Calculated properties

According to DFT (PBEsol), tetragonal AgCl2Na in P4/mmm has a C33 of 72.19 GPa and a C44 of 9.66 GPa. According to DFT (PBEsol), hexagonal AlInO3 in P6_3/mmc (same cell size and shape as InGaO3) has a C33 of 255.1 GPa, a C44 of 103.8 GPa, a ν_H of 0.268, a polycrystalline longitudinal elastic wave velocity v_l of 6.971 km/s, a v_t (polycrystal) of 3.925 km/s and an elastic Debye temperature θ_D of 574.7 K. At the AM05 level, GaAlSb2 in P-4m2 shows a C33 of 81.82 GPa and a C44 of 39.46 GPa. At the DFT (PBEsol) level, wurtzite zinc sulfide shows a C33 of 150.2 GPa, a C44 of 28.51 GPa, a ν_H of 0.311, a polycrystalline longitudinal elastic wave velocity v_l of 5.433 km/s, a v_t (polycrystal) of 2.845 km/s and an elastic Debye temperature θ_D of 353.5 K. In the lab, it shows a C33 of 138 GPa (single crystal, ultrasonic), a C44 of 28.6 GPa and a Poisson's ratio of 0.31 (single crystal). In the lab, ZnS (F-43m) shows a transverse speed of sound of 2.776 km/s (295 K, Voigt-Reuss-Hill average of measured elastic constants) and a Debye temperature of 346 K (from elastic constants, from measured elastic constants). In the lab, ZnS (sphalerite, F-43m) shows a longitudinal speed of sound of 5.38 km/s (isotropic polycrystal average). At the GFN1-xTB (tight binding) level, hexagonal MoS4Ti in P-6m2 (remark: doubtful: it relaxed to a cell whose proportions differ from the given one's by over 8%) shows a C33 of 79.85 GPa and a C44 of 3.74 GPa. According to GFN1-xTB (tight binding), trigonal ordered Si0.5Ge0.5 in P3m1 has a C33 of 143.8 GPa, a C44 of 35.26 GPa, a ν_H of 0.280, an empirically estimated Vickers hardness of 6.030 GPa, a polycrystalline longitudinal elastic wave velocity v_l of 6.006 km/s and a v_t (polycrystal) of 3.321 km/s. According to AM05, tetragonal ordered CdS0.5Se0.5 in P-4m2 has a C33 of 67.38 GPa, a C44 of 24.87 GPa, a ν_H of 0.354, a polycrystalline longitudinal elastic wave velocity v_l of 3.851 km/s, a v_t (polycrystal) of 1.830 km/s and an elastic Debye temperature θ_D of 204.9 K. At the r2SCAN meta-GGA level, chalcopyrite zinc germanium arsenide shows a C33 of 111.4 GPa, a C44 of 57.81 GPa, a ν_H of 0.240, a polycrystalline longitudinal elastic wave velocity v_l of 4.955 km/s, a v_t (polycrystal) of 2.897 km/s and an elastic Debye temperature θ_D of 339.0 K. Experimentally, it has a transverse speed of sound of 2.73 km/s and a Debye temperature of 263 K (from elastic constants). At the r2SCAN meta-GGA level, Cs2TaNbO6 in P4/mmm shows a C33 of 364.9 GPa, a C44 of 123.3 GPa, a ν_H of 0.224, a polycrystalline longitudinal elastic wave velocity v_l of 6.874 km/s, a v_t (polycrystal) of 4.097 km/s and an elastic Debye temperature θ_D of 561.1 K. According to DFT (PBEsol), hexagonal diamond tin has a C33 of 88.16 GPa, a C44 of 18.61 GPa, a ν_H of 0.271, an empirically estimated Vickers hardness of 3.457 GPa, a polycrystalline longitudinal elastic wave velocity v_l of 3.588 km/s and a v_t (polycrystal) of 2.011 km/s. In experiments on Sn (I41/amd), the longitudinal speed of sound is 3380 m/s (293 K) and the transverse speed of sound is 1.67 km/s (293 K, isotropic solid). In experiments on Sn (bct, I41/amd), the Vickers hardness is 5 kgf/mm² (annealed). In experiments on Sn (tetragonal, I41/amd), the Poisson's ratio is 0.33 (298 K). According to PBE+D3(BJ), hexagonal gallium telluride in P6_3/mmc has a C33 of 36.24 GPa, a C44 of 10.74 GPa and a ν_H of 0.236. According to r2SCAN+D3(BJ), GaAlP2 in P-4m2 has a C33 of 141.7 GPa, a C44 of 68.98 GPa, a ν_H of 0.258, an empirically estimated Vickers hardness of 8.118 GPa, a polycrystalline longitudinal elastic wave velocity v_l of 7.130 km/s and a v_t (polycrystal) of 4.074 km/s. At the rev-vdW-DF2 level, trigonal SSeTi in P-3m1 (at 2 gigapascals) shows a C33 of 79.50 GPa and a C44 of 25.81 GPa. At the PBE+D3(BJ) level, AlBNAs in P-6m2 shows a C33 of 37.13 GPa, a C44 of 8.59 GPa and a ν_H of 0.260. At the DFT (PBE) level, trigonal ordered Ga0.5Al0.5As0.5Sb0.5 in P3m1 (same cell size and shape as GaAlPSb) shows a C33 of 141.4 GPa, a C44 of 26.42 GPa, a ν_H of 0.294, a polycrystalline longitudinal elastic wave velocity v_l of 4.906 km/s, a v_t (polycrystal) of 2.650 km/s and an elastic Debye temperature θ_D of 300.7 K. According to DFT (PBEsol), SrCrO4 in I41/amd has a C33 of 177.8 GPa, a C44 of 24.42 GPa, a ν_H of 0.356, a polycrystalline longitudinal elastic wave velocity v_l of 5.061 km/s, a v_t (polycrystal) of 2.396 km/s and an elastic Debye temperature θ_D of 323.3 K. At the DFT (PBEsol) level, C14 Laves phase CaLi2 in P6_3/mmc shows a C33 of 30.47 GPa, a C44 of 7.44 GPa, a ν_H of 0.279, a polycrystalline longitudinal elastic wave velocity v_l of 4.991 km/s, a v_t (polycrystal) of 2.765 km/s and an elastic Debye temperature θ_D of 305.1 K. At the DFT (PBEsol) level, Zn4S3Te in P3m1 shows a C33 of 134.2 GPa, a C44 of 23.92 GPa, a ν_H of 0.309, a polycrystalline longitudinal elastic wave velocity v_l of 4.782 km/s, a v_t (polycrystal) of 2.515 km/s and an elastic Debye temperature θ_D of 302.0 K. According to DFT (PBE), rhombohedral GeHfMg2O6 in R3 has a C33 of 253.8 GPa, a C44 of 77.94 GPa, a ν_H of 0.280, a polycrystalline longitudinal elastic wave velocity v_l of 6.543 km/s, a v_t (polycrystal) of 3.616 km/s and an elastic Debye temperature θ_D of 543.0 K. According to r2SCAN meta-GGA, tetragonal ordered Cd0.5Zn0.5Te in P-4m2 has a C33 of 62.58 GPa, a C44 of 25.56 GPa, a ν_H of 0.314, a polycrystalline longitudinal elastic wave velocity v_l of 3.509 km/s, a v_t (polycrystal) of 1.826 km/s and an elastic Debye temperature θ_D of 192.5 K. According to rev-vdW-DF2, SnBr2 in P-3m1 has a C33 of 18.91 GPa, a C44 of 7.39 GPa and a ν_H of 0.296. According to DFT (PBE), BaPd2PAs in P4mm has a C33 of 75.85 GPa and a C44 of 25.10 GPa. At the PBE+D3(BJ) level, rhombohedral IMg2P in R3m (same cell size and shape as Mg2PBr) shows a C33 of 61.83 GPa and a C44 of 8.85 GPa. At the r2SCAN meta-GGA level, tetragonal AlBa2NbO6 in P4/mmm shows a C33 of 241.1 GPa and a C44 of 129.2 GPa. At the DFT (PBEsol) level, BaCd2Sb2 in P-3m1 shows a C33 of 64.00 GPa, a C44 of 9.08 GPa, a ν_H of 0.328, a polycrystalline longitudinal elastic wave velocity v_l of 3.141 km/s, a v_t (polycrystal) of 1.589 km/s and an elastic Debye temperature θ_D of 168.2 K. According to DFT (PBE), rutile-type silica has a C33 of 686.1 GPa, a C44 of 223.5 GPa, a ν_H of 0.206, a polycrystalline longitudinal elastic wave velocity v_l of 11.42 km/s, a v_t (polycrystal) of 6.944 km/s and an elastic Debye temperature θ_D of 1135 K. In the lab, SiO2 (P42/mnm) shows a C33 of 776 GPa (stishovite (rutile structure), 298 K), a C44 of 252 GPa (stishovite (rutile structure), 298 K), a Poisson's ratio of 0.204 (ultrasonic sound velocities), a longitudinal speed of sound of 11.92 km/s (stishovite, 300 K), a transverse speed of sound of 7.17 km/s (at room temperature, by ultrasonic measurement, on a sintered polycrystal) and a Debye temperature of 1217 K (stishovite, from elastic constants, from room-temperature mean sound velocity). According to DFT (PBE), trigonal ordered CuIn0.5Ga0.5O2 in P-3m1 has a C33 of 367.7 GPa, a C44 of 23.17 GPa, a ν_H of 0.355, a polycrystalline longitudinal elastic wave velocity v_l of 5.534 km/s, a v_t (polycrystal) of 2.622 km/s and an elastic Debye temperature θ_D of 374.9 K. At the DFT (PBEsol) level, GeHgSTe in P4/mmm shows a C33 of 111.2 GPa and a C44 of 13.25 GPa. At the optB88-vdW level, trigonal HfSnTe4 in P-3m1 shows a C33 of 27.53 GPa and a C44 of 5.79 GPa. According to DFT (PBEsol), rhombohedral ordered Mg0.5Zn0.5S0.5Se0.5 in R3m has a C33 of 143.9 GPa and a C44 of 29.62 GPa. According to BLYP, tetragonal Cu2GaIN2 in I-4m2 has a C33 of 109.0 GPa and a C44 of 18.98 GPa. According to r2SCAN meta-GGA, NaMgBi in P4/nmm has a C33 of 48.27 GPa, a C44 of 12.52 GPa, a ν_H of 0.253, a polycrystalline longitudinal elastic wave velocity v_l of 3.101 km/s, a v_t (polycrystal) of 1.784 km/s and an elastic Debye temperature θ_D of 192.3 K.